DFT results

Crystal  Symmetry  Case  Functional  Atomic volume [Å³ per atom]  experimental value
cubic Ba2InNbO6 (barium indium niobate)  Fm-3m, #225  -  r2SCAN  14.3  -
tetragonal BiIn3Te2  I4/mmm, #139  -  r²SCAN+rVV10  29.8  -
VxTi1−xTe2 (x = 0.238)  P-3m1, #164  random solid solution  r²SCAN+rVV10  27.0  -
SnSe1−xTex (x = 0.25)  Pnma, #62  random solid solution  r²SCAN+rVV10  28.6  -
Pb0.491Sr0.509S  Fm-3m  random alloy  r²SCAN+rVV10  26.8  -
Zr5Ge2.25Pt0.75  P6_3/mcm, #193  random solid solution  r2SCAN  20.0  -
3R delafossite YCuO2  -  -  r2SCAN  15.3  -
monoclinic ZnSiP  Cm, #8  -  r²SCAN+rVV10  18.8  -
tetragonal BaCuSF (barium copper sulfur fluoride)  P4/nmm, #129  -  r2SCAN  19.0  -
tetragonal Zr2Si (dizirconium silicide)  I4/mcm, #140  -  r2SCAN  19.4  volume 19.29 Å³/atom (diffraction)
VxTi1−xN (x = 0.25)  Fm-3m, #225  random solid solution  r2SCAN  9.4  -
orthorhombic TlNiO3 (thallium nickelate)  Pnma, #62  -  r2SCAN  10.6  TlNiO3 (P21/c): volume 10.66 Å³/atom (diffraction)
orthorhombic PuTe3  Cmcm, #63  -  r²SCAN+rVV10  30.5  -
VxNb1−xPt2 (x = 0.75)  Immm, #71  random solid solution  r2SCAN  14.9  -
rhombohedral PtTe  R-3m, #166  -  r²SCAN+rVV10  22.9  volume 22.65 Å³/atom (diffraction)
cubic niobium nitride  -  -  r2SCAN  10.7  volume 10.50 Å³/atom (diffraction)